DFT results

Formula & Space group & System & Functional & Remark & Result & lab value \\
\hline
YSiGeTaO8 & I-4, tetragonal & - & GGA-PBEsol & doubtful & conduction-band effective mass 2.09 m0 & - \\
Cu5NiAl2 & Pn-3m, cubic & - & LDA & - & D(E) averaged from about 0.4 eV below to about 0.4 eV above EF 0.370 states/eV per atom & - \\
MoAlB MAB phase (001) & Cmcm, orthorhombic & 6.2 Å thin film & WC & doubtful: it includes the strain energy of another functional's geometry & surface energy γ 2.99 J/m² & - \\
PtNi3Si4 & Pmc21, orthorhombic & neutral Pt self-interstitial (Pt_i), 32-site supercell, all Δμ = 0 relative to the elemental phases & AM05 & doubtful: it includes the strain energy of another functional's geometry & E_form 0.00 eV & - \\
L10 iron platinum (110) & P4/mmm, tetragonal & 7.6 Å thin film & GGA-PBEsol & - & largest local magnetic moment (spin contribution) 3.080 μB & - \\
HfZrGe2O8 & I-4m2, tetragonal & - & GGA-PBE & - & mh* (harmonic average over directions) 2.463 m0 & - \\
GaTe (gallium(II) telluride) & - & free-standing 2D crystal & LDA & - & calculated band gap 1.44 eV & - \\
TaWN2 & P3m1 & (11-20) surface, 7.6 Å film & GGA-PBEsol & - & work function φ 3.73 eV & - \\
InGa2Al3P5N & Cm, monoclinic & - & PET-MAD-S 1.6 (machine-learned potential) & - & V/N 19.3 A^3/atom & - \\
Ti2NbN3 & I4/mmm, tetragonal & - & GGA-PBEsol & - & V/N 9.7 A^3/atom & - \\
In2GaAl2P5 & R3m, rhombohedral & - & revPBE+D3(BJ) & - & conduction-band effective mass 0.12 m0 & - \\
GeSi5N8 & I-4, tetragonal & - & PBE+D3(BJ) & - & calculated largest spacing between adjacent energy levels near the Fermi level 3.522 eV; calculated ε(lowest unoccupied) − ε(highest occupied) 3.522 eV & - \\
Fe2Co2PtNi (010) & Amm2, orthorhombic & 3.6 Å thin film & MACE-MPA-0 (machine-learned potential) & - & surface energy γ 2.10 J/m² & - \\
InGaAl4N6 & Cm, monoclinic & neutral H interstitial (H_i), 36-atom supercell & revTPSS & - & calculated largest spacing between adjacent energy levels near the Fermi level 1.878 eV; calculated ε(lowest unoccupied) − ε(highest occupied) 0.000 eV & - \\
CdI2-type nickel dioxide & - & free-standing 2D crystal, 1-layer-thick film & HSEsol & - & calculated band gap 2.85 eV & - \\
SnSi3O8 & C2/m, monoclinic & - & GGA-PBEsol & - & E_f -2.40 eV per atom & - \\
SnGe2Si3N8 & C2, monoclinic & In substitutional on Si (InSi) (site 2 of 2), 1/6 substitution & PBE+D3 & doubtful: it includes the strain energy of another functional's geometry & energy of substitution 4.39 eV & - \\
ScZn2Te3H & P-6m2 & (11-20) surface, 5.8 Å film & r²SCAN & doubtful: it includes the strain energy of another functional's geometry & surface energy γ 0.20 J/m² & - \\
Ta2PdS6 & - & W substitutional on Ta (WTa) in a sheet, 25% W-doped & GGA-PBEsol & - & thickness t measured between outermost atomic centres 3.652 Å; mean dopant-site bond length (CN = 7) 2.447 Å; relative change in area per atom -1.151 % & - \\
LuSc2N3 & P-3m1 & C substituting for N (next to 6 Sc), 16.7% C & SCAN & - & D(E) averaged from about 0.4 eV below to about 0.4 eV above EF 0.162 states/eV per atom & - \\
TiO2 & Pnma & (010) surface, 3.8 Å film & GGA-PBEsol & doubtful: it includes the strain energy of another functional's geometry & surface energy γ 0.37 J/m² & TiO2 (rutile, P42/mnm): mean surface energy 2.2 J/m² (anhydrous surface) \\
Mg4ZnO5 & I4/m, tetragonal & neutral vacancy on the Mg sublattice (VMg), 40-atom supercell & GGA-PBEsol & doubtful: the moment doesn't fit the electron count, so bands are partly filled on this k-mesh & net magnetic moment of the simulation cell (spin only) 0.963 μB; largest local magnetic moment (spin contribution) 0.149 μB & - \\
zinc-blende ZnSe & F-43m & (110) surface, 10.0 Å film & GGA-PBE & - & surface energy γ 0.40 J/m² & surface energy 0.6 J/m² ((110) face, fracture energy, fracture experiments) \\
LaNiSi2 & Cmcm, orthorhombic & - & WC & - & D(E) averaged from about 0.2 eV below to about 0.2 eV above EF 0.442 states/eV per atom & - \\
trirutile iron(II) tantalate (100) & - & 4.8 Å thin film & AM05 & - & largest local magnetic moment (spin contribution) 3.529 μB & - \\
HfZrSi2O8 & I-4, tetragonal & - & GLLB-SC & - & calculated largest spacing between adjacent energy levels near the Fermi level 7.454 eV; calculated ε(lowest unoccupied) − ε(highest occupied) 7.454 eV & - \\
CdSe (cadmium selenide) & - & (10-10)-oriented film, about 15 Å thick, with sulfur in place of the outermost selenium & GGA-PBEsol & - & ionization energy 5.80 eV & - \\
stishovite (silicon dioxide) & P42/mnm, tetragonal & (100) surface, 8.5 Å thin film & HSE06@PBE & - & calculated band gap 6.51 eV & bulk SiO2 (P42/mnm): optical gap 8.75 eV (single crystal, 290 K, optical absorption threshold) \\
Ge2Si & P3m1, trigonal & neutral Si antisite on the Ge site (SiGe) (next to 3 Ge and 1 Si), +4.5% biaxial strain in the (0001) plane (cubic {111}), 24-atom supercell & GGA-PBE & - & calculated ε(lowest unoccupied) − ε(highest occupied) 0.000 eV & - \\
Te8S (100) & C2, monoclinic & 3.7 Å thin film & GGA-PBEsol & - & surface energy γ 0.19 J/m² & - \\
rock-salt NbC & Fm-3m & (001) surface, 4.4 Å film & LDA & - & ⟨dNN⟩ 2.114 Å; height difference between the highest and lowest nuclei in the film 2.215 Å; minimum atomic pair distance r_min 2.114 Å & - \\
Mg2Hg2S3Se & R3m & - & GGA-PBE & - & V/N 25.8 A^3/atom & - \\